Computed values

Q: What does GGA-PBEsol give for ordered Ta$_{0.5}$Nb$_{0.5}$C (space group Pmm2) (remark: without LO-TO splitting)?
A: The top optical phonon is 571 cm-1.

Q: What does GGA-PBEsol give for Ag1 Ga1 H6 K2 (space group Fm$\bar{3}$m)?
A: The energy of formation is -0.1 eV/atom.

Q: What does MACE-MPA-0 (machine-learned potential) give for Co3 Pt1 Rh1 (space group R3m)?
A: The shear modulus (Hill average) is 95.44 GPa, the Young's modulus (Hill average) is 248.9 GPa, the elastic constant C11 is 395.8 GPa, the elastic constant C12 is 153.6 GPa, the elastic constant C13 is 118.3 GPa and the elastic constant C33 is 342.3 GPa.

Q: What does GGA-PBEsol give for B1 LuS?
A: The density of states within about 0.2 eV of the Fermi level is 0.400 states/eV per atom, the mean Fermi velocity is 9.822 10⁵ m/s, the shear modulus (Hill average) is 50.04 GPa, the Young's modulus (Hill average) is 130.9 GPa, the elastic constant C11 is 291.4 GPa and the elastic constant C12 is 24.81 GPa.

Task: estimate the LDA result for O6 Ti1 Zr2 (space group Immm).
Answer: longest distance from Ti to its first shell of neighbours 2.115 Å

Task: estimate the GGA-PBEsol result for anatase TiO2 (space group I41/amd) (at 2 GPa) (remark: without LO-TO splitting).
Answer: top optical phonon 629 cm-1
Experimentally, TiO2 (anatase, I41/amd) at ambient pressure has a highest zone-centre phonon of 639 cm⁻¹ (powder, Raman).

Q: What does GW (G0W0@PBE) give for fluorite CdF$_{2}$ ((111) in-plane biaxial strain of +2%)?
A: The calculated smallest direct gap is 5.973 eV.
Experiment gives unstrained CdF2 (Fm-3m) a smallest direct gap of 8.4 eV.

Task: estimate the rev-vdW-DF2 result for Ge2 Sc2 Se5 (space group P$\bar{3}$m1).
Answer: hole mass (harmonic mean over directions) 0.689 m_e